[r2SCAN meta-GGA] Sr2CdSi2O7 in P-421m, #113: volume = 14.9 Å³ per atom
[AM05] fcc chromium dihydride, zirconium dopant on a chromium site, 1 of 8 replaced (remark: not the ground state): density of states within about 0.4 eV of the Fermi level = 0.596 states/eV per atom, spin polarisation near the Fermi level = 15.09 %, net spin moment of the cell = 6.955 μB, largest spin moment on one atom = 1.286 μB
[PBE+D3(BJ)] BaSrZnAs2 in P3m1, #156, (11-20) slab, film thickness 8.7 Å: electron affinity = 2.77 eV
[MACE-MPA-0 (machine-learned potential)] NaS (sodium disulfide) in P31m, #157, neutral sulfur-site vacancy (site 2 of 2), S-rich limit, 36-atom supercell: defect formation energy = 0.67 eV
[revPBE] L21 MnCo2Si: net moment = 1.25 μB per atom [measured: saturation moment per atom = 1.268 μB (L2_1 full Heusler, 4 K, neutron diffraction)]
[DFT (PBEsol)] CdHgZn3S5 in R3m, #160: energy of formation = -0.61 eV per atom
[DFT (PBE)] GeC7 in P-43m, #215, tin dopant on a germanium site, 1 of 8 replaced: substitution energy = 5.19 eV
[DFT (PBE)] rock-salt HfN in Fm-3m, (001) surface, 11.3 Å film: surface energy = 1.44 J/m²
[revPBE] HfPdSi in Pnma, #62, (010) slab, film thickness 7.7 Å: work function = 4.20 eV
[DFT (PBE)] HfZr2Ni3Sn3 in Imm2, #44: energy of formation = -0.67 eV per atom
[DFT (PBEsol)] V2NbTa2C5 in Immm, #71, (001) slab, film thickness 15.3 Å: density of states within about 0.2 eV of the Fermi level = 0.537 states/eV per atom
[DFT (PBE)] TiGeSi in Fdd2, #43 (remark: doubtful: it includes the strain energy of another functional's geometry): energy of formation = -0.45 eV per atom
[r2SCAN meta-GGA] Nb3Mo3Al2C4 in P-3m1, #164: density of states within about 0.4 eV of the Fermi level = 0.469 states/eV per atom
[DFT (PBE)] h-magnesia in P63/mmc, #194: lattice constant a = 3.522 Å, lattice constant c = 4.237 Å, density = 2.940 g/cm³, mean distance to the nearest neighbour = 2.034 Å, shortest distance between two atoms = 2.034 Å [measured: MgO (Fm-3m): density = 3.58 g/cm³ (Irtran 5)]
[PBE+D3(BJ)] TaWSSe3 in P3m1, #156, phosphorus dopant on a sulfur site, 1 of 4 replaced: substitution energy = 2.00 eV
[DFT (PBEsol)] PtPdGeSi in Pmc21: volume = 15.4 Å³ per atom
[WC] Y2Ni2Al in Immm, #71, (100) slab, film thickness 8.3 Å: work function = 3.60 eV
[DFT (PBE)] ZnCuF4 in I4/mcm, #140 (remark: doubtful): mean electron mass = 3.02 electron masses
[DFT (PBEsol)] HfCoGa in P-62m: density of states within about 0.4 eV of the Fermi level = 0.672 states/eV per atom
[DFT-LDA] NaBiTe2 in R-3m: calculated widest gap near the Fermi level = 0.939 eV, calculated gap between filled and empty levels = 0.939 eV
[r2SCAN meta-GGA] WSiGe in Cmmm, #65, (010) slab, film thickness 4.0 Å: density of states within about 0.2 eV of the Fermi level = 0.909 states/eV per atom
[r2SCAN+rVV10] Ga2ScAlO6 in P1: hole mass (harmonic mean over directions) = 3.986 m_e, energy of mixing from GaAlO3 and GaScO3 in the Cm structure = 3.055 meV/atom
[DFT (PBEsol)] Fe2CoNi in P4/mmm, #123: energy of formation = 0.01 eV per atom
[PW91] HfOS (hafnium oxysulfide) in P213, #198, (001) slab, film thickness 8.5 Å: electron affinity = 2.95 eV
[DFT (PBE)] Ge3C in P3m1, (11-20) surface, 5.3 Å film: density of states within about 0.2 eV of the Fermi level = 0.563 states/eV per atom
[DFT-LDA] HfPtS4 in P2/m, #10, 2D sheet, 2-layer (remark: doubtful: the cells may differ in a second way, such as a distortion that only some of them made, so their differences needn't come from the stated change): electron affinity = 5.42 eV
[DFT (PBEsol)] Ba2H3NO6 in P-62m, #189, neutral barium-site vacancy, 24-atom host supercell: net spin moment of the cell = 2 μB, largest spin moment on one atom = 0.229 μB
[PBEsol+U] NiO in Fm-3m, (001) surface, 10.2 Å film (remark: doubtful: it includes the strain energy of another functional's geometry): surface energy = 0.05 J/m²
[DFT (PBE)] Mg2SSe in P3m1, #156, arsenic dopant on a sulfur site (site 1 of 2), 1 of 8 replaced: net spin moment of the cell = 1.001 μB, largest spin moment on one atom = 0.297 μB
[r2SCAN meta-GGA] Sb2STe2 in P3m1, neutral Sb vacancy (site 5 of 6), 45-atom cell: calculated gap between filled and empty levels = 0.000 eV
[DFT (PBE)] VPtNi in Imm2, #44, (010) slab, film thickness 9.1 Å: work function = 4.56 eV
[DFT (PBE)] NbC, (001) film, about 11 Å thick: density of states within about 0.2 eV of the Fermi level = 0.372 states/eV per atom